CdPbSeTe (11-20) surface in #160, film thickness 4.2 Å; DFT-PBEsol; electron affinity: 3.53 eV
NiAl3 in C2/m, (010) surface, 6.9 Å film; DFT (LDA); work function: 4.27 eV
I-AuBr in I41/amd; PBE+D3(BJ); lattice constant a: 7.026 Å; lattice constant c: 9.071 Å [expt.: a = 6.94, c = 9.252 Å (diffraction)]
Ag3Ca in #221; DFT-PBE; highest zone-centre vibration of the computed cell: 187.1 cm⁻¹; Drude plasma energy (mean over directions): 7.277 eV; resistivity times mean free path, ρλ (mean over directions): 9.519 10⁻¹⁶ Ω m²; energy of mixing from Ca and Ag in the Fm-3m structure: -150.9 meV/atom
ZrHfO4 in #115, neutral Hf vacancy (V(Hf)), 24-atom supercell, referenced to the pure elements; SCAN (remark: doubtful: it includes the strain energy of another functional's geometry); formation energy: 16.85 eV
Co2FeTi in #225; DFT-PBEsol; highest zone-centre vibration of the computed cell: 271.3 cm⁻¹; largest spin moment on one atom: 2.734 μB; Drude plasma energy (mean over directions): 4.660 eV; resistivity times mean free path, ρλ (mean over directions): 8.497 10⁻¹⁶ Ω m²; energy of mixing from TiCo and FeCo in the Pm-3m structure: 0.332 meV/atom
Co3Ti3Ge2Si in #143, neutral Co vacancy (V(Co)), supercell of 27 atoms; DFT-PBEsol; mean outward shift of the defect site's first shell of neighbours: -0.061 Å; largest shift of a host atom: 0.208 Å
PtPd3Te4 in #164; SevenNet-0 (machine-learned potential); elastic constant C11: 95.29 GPa; elastic constant C12: 98.61 GPa; elastic constant C13: 85.14 GPa; elastic constant C33: 106.1 GPa; elastic constant C44: 7.01 GPa